Computed values

Q: What does r²SCAN give for IrNi3CuAl5 in P4mm?
A: The cell parameter a is 2.913 Å, the lattice parameter c is 14.53 Å, the density is 7.633 g/cc, the avg. NN distance r_NN is 2.505 Å and the shortest interatomic distance is 2.471 Å.

Q: What does r²SCAN give for Zr2Sb in I4/mmm?
A: The cell parameter a is 4.127 Å, the lattice parameter c is 15.98 Å, the density is 7.426 g/cc, the avg. NN distance r_NN is 2.933 Å and the shortest interatomic distance is 2.918 Å.

Task: estimate the r2SCAN+D3(BJ) result for 1T-NbS2 in P-3m1.
Answer: cell parameter a 3.369 Å and lattice parameter c 5.879 Å
In experiments on NbS2 (P-3m1), a = 3.42, c = 5.938 Å (film, 293 K, synchrotron powder XRD).

Q: What does r²SCAN give for a silicon atom occupying a gallium lattice site (next to 4 Sb) in Ga5PSb4 in I-4 (sublattice concentration 1/20)?
A: The cell parameter a is 9.487 Å, the lattice parameter c is 6.009 Å, the ⟨d_NN⟩ (dopant site, 4-fold coordination) is 2.614 Å and the ΔV/V (per-atom volumes) is 0.847 %.

Q: What does r²SCAN give for Nb substituting for Sn in Ag2ZnSnS4 in I-42m (1 in 4)?
A: The cell parameter a is 5.501 Å, the lattice parameter c is 12.05 Å, the ⟨d_NN⟩ (dopant site, 4-fold coordination) is 2.347 Å and the ΔV/V (per-atom volumes) is -0.545 %.

Q: What does r²SCAN give for a zinc atom occupying a germanium lattice site in Pd2Ge in I4/mmm (sublattice concentration 1/8)?
A: The cell parameter a is 4.110 Å, the lattice parameter c is 5.807 Å, the ⟨d_NN⟩ (dopant site, 8-fold coordination) is 2.545 Å and the ΔV/V (per-atom volumes) is -0.537 %.

Task: estimate the r²SCAN result for Nb48Te15Br in Pm-3.
Answer: cell parameter a 10.54 Å

Task: estimate the r²SCAN result for a chlorine atom occupying a sulfur lattice site (site 3 of 4) in CsIn5S8 in C2/m (12.5% Cl doping).
Answer: cell parameter a 19.27 Å, b lattice parameter 3.899 Å, lattice parameter c 9.738 Å, ⟨d_NN⟩ (dopant site, 3-fold coordination) 2.865 Å and ΔV/V (per-atom volumes) 3.626 %

Task: estimate the r²SCAN result for a silicon atom occupying an arsenic lattice site in CuAsSe in Pnma (sublattice concentration 1/8).
Answer: cell parameter a 11.73 Å, b lattice parameter 3.875 Å, lattice parameter c 5.595 Å, ⟨d_NN⟩ (dopant site, 4-fold coordination) 2.379 Å and ΔV/V (per-atom volumes) -1.082 %

Q: What does PBEsol give for a bismuth atom occupying a nickel lattice site in L12 Ni3Fe in Pm-3m (sublattice concentration 1/24)?
A: The cell parameter a is 3.534 Å, the ⟨d_NN⟩ (dopant site, 12-fold coordination) is 2.616 Å and the ΔV/V (per-atom volumes) is 4.045 %.

Q: What does r²SCAN give for Cu2InAlO4 in Pmma?
A: The cell parameter a is 11.40 Å, the b lattice parameter is 3.056 Å and the lattice parameter c is 5.415 Å.

Task: estimate the r²SCAN result for a zirconium atom occupying a gallium lattice site in Cr2GaC MAX phase (12.5% Zr doping).
Answer: cell parameter a 2.850 Å, lattice parameter c 12.62 Å, ⟨d_NN⟩ (dopant site, 12-fold coordination) 2.801 Å and ΔV/V (per-atom volumes) 1.927 %

Q: What does r²SCAN give for Pd substituting for Pt (6-fold site) in SrPt4B in P6/mmm (1 in 24)?
A: The cell parameter a is 5.545 Å, the lattice parameter c is 7.538 Å, the ⟨d_NN⟩ (dopant site, 6-fold coordination) is 2.807 Å and the ΔV/V (per-atom volumes) is 0.044 %.

Q: What does r²SCAN give for a nitrogen atom occupying a sulfur lattice site (site 2 of 4) in a sheet of TaMo3S4Se4 (sublattice concentration 1/12)?
A: The cell parameter a is 3.293 Å, the b lattice parameter is 11.35 Å, the height difference Δz between the highest and lowest atoms is 3.740 Å, the ⟨d_NN⟩ (dopant site, 3-fold coordination) is 1.980 Å and the relative change in area per atom is -0.873 %.

Q: What does r²SCAN give for BaYMn4P4 in P4/mmm?
A: The cell parameter a is 3.762 Å and the lattice parameter c is 11.77 Å.

Q: What does r²SCAN give for GaAlPSb in Pm?
A: The cell parameter a is 5.778 Å, the b lattice parameter is 4.103 Å and the lattice parameter c is 8.237 Å.

Task: estimate the r²SCAN result for Al substituting for Ga (next to 3 As and 1 P) in In5Ga3PAs7 in Pmm2 (1 in 6).
Answer: cell parameter a 4.182 Å, b lattice parameter 8.357 Å, lattice parameter c 11.86 Å, ⟨d_NN⟩ (dopant site, 4-fold coordination) 2.474 Å and ΔV/V (per-atom volumes) -0.013 %

Task: estimate the r²SCAN result for a vanadium atom occupying a tantalum lattice site (8-fold site) in Ta2NbW4 in Cm (sublattice concentration 1/8).
Answer: cell parameter a 4.557 Å, b lattice parameter 3.194 Å, lattice parameter c 16.07 Å, ⟨d_NN⟩ (dopant site, 8-fold coordination) 2.759 Å and ΔV/V (per-atom volumes) -0.881 %

Task: estimate the r²SCAN result for BaMg2Sb2 in P-3m1.
Answer: cell parameter a 4.789 Å, lattice parameter c 8.194 Å, density 4.382 g/cc, avg. NN distance r_NN 3.027 Å and average nearest-neighbor distance around Mg (CN = 4) 2.901 Å
As measured, BaMg2Sb2 (P-3m1) has a = 4.768, c = 8.129 Å (polycrystal, powder X-ray diffraction) and a density of 4.47 g/cm³ (Al2CaSi2 type, X-ray density).

Task: estimate the r²SCAN result for a mercury atom occupying a gallium lattice site (13-fold site) in VCo2Ga3 in P4/mmm (sublattice concentration 1/12).
Answer: cell parameter a 2.797 Å, lattice parameter c 9.629 Å, ⟨d_NN⟩ (dopant site, 13-fold coordination) 2.762 Å and ΔV/V (per-atom volumes) 2.255 %

Q: What does r²SCAN give for V3Pd5 in Cmmm?
A: The cell parameter a is 7.700 Å, the b lattice parameter is 7.814 Å and the lattice parameter c is 3.757 Å.

Q: What does r²SCAN give for La substituting for Y (next to 3 Ca, 12 Mg and 1 Y) in CaMg8Y3 in P3m1 (1 in 9)?
A: The cell parameter a is 6.104 Å, the lattice parameter c is 9.950 Å, the ⟨d_NN⟩ (dopant site, 16-fold coordination) is 3.650 Å and the ΔV/V (per-atom volumes) is 0.776 %.

Task: estimate the r2SCAN+D3(BJ) result for Au substituting for Ag in AgC4N3 in Ima2 (1 in 6).
Answer: cell parameter a 7.790 Å, b lattice parameter 9.659 Å, lattice parameter c 6.424 Å and ΔV/V (per-atom volumes) 0.782 %

Q: What does r²SCAN give for MgCu2SiS4 in I-42m?
A: The cell parameter a is 5.392 Å, the lattice parameter c is 10.23 Å, the density is 3.438 g/cc, the avg. NN distance r_NN is 2.222 Å and the shortest interatomic distance is 2.144 Å.
As measured, MgCu2SiS4 (phase not stated) has a density of 3.392 g/cm³ (X-ray density, orthorhombic).